DFT results

Ge2TeSe4S2 [C2], -2% uniaxial strain along [010] by LDA -> atomic volume 22.2 Å³/atom
CsRbH2Se2 [Pm] by r2SCAN -> electron effective mass m* 0.37 m_0
Mg2ScWO6 [R3, rhombohedral] by r2SCAN -> atomic volume 10.9 Å³/atom
MgCaTe2 [P4/mmm, tetragonal] by PBEsol (remark: without LO-TO splitting) -> highest Γ-point phonon frequency 200 cm^-1
Sn6Si3Ge [R3m], at 4.5 GPa by r2SCAN (remark: without LO-TO splitting) -> highest Γ-point phonon frequency 391 cm^-1
CsRbSe [F-43m, cubic] by BEEF-vdW -> ΔE_f -1.10 eV/atom
MgCdPb2P4 [I-4] by r2SCAN -> ρ 5.235 g/cm3, ⟨d_NN⟩ 2.568 Å, length of lattice vector a 5.992 Å, length of lattice vector c 11.93 Å, mean bond length between the Pb site and its 4 nearest neighbours 2.619 Å
Zn2GeTe4 [I-42m, tetragonal] by WC -> calculated bandgap energy 0.29 eV
ZrIr2Zn [P4/mmm] by r2SCAN (remark: without LO-TO splitting) -> highest Γ-point phonon frequency 221 cm^-1
SiSe2 (silicon diselenide) [Ibam, orthorhombic] by r2SCAN+D3(BJ) (remark: doubtful: it relaxed to a cell whose proportions differ from the given one's by over 8%) -> atomic volume 28.0 Å³/atom [expt.: volume = 28.28 Å³/atom (diffraction)]
HgSnS [Pmn21, orthorhombic] by PET-OMAD-S (machine-learned potential) -> atomic volume 26.4 Å³/atom
WPt2Ni [I4/mmm, tetragonal] by r2SCAN -> ΔE_f -0.24 eV/atom
FeCo4Al3 [P4/mmm] by r2SCAN (remark: without LO-TO splitting) -> highest Γ-point phonon frequency 414 cm^-1
epsilon-Cu3Sn [Pmmn], +4.5% shear strain between [010] and [100] by MACE-MPA-0 (machine-learned potential) -> strain-induced change in total energy 3.662 meV atom⁻¹, τ_shear 1.786 GPa
FePt2Ni [P4/mmm, tetragonal] by r2SCAN+SOC -> density of states within about 0.2 eV of the Fermi energy 0.589 states/eV per atom, maximum site-projected spin moment 3.433 μB, maximum absolute site-resolved orbital moment m_orb 0.070 μB
K2TiCl2I4 [C2/m] by PBEsol (remark: without LO-TO splitting) -> highest Γ-point phonon frequency 359 cm^-1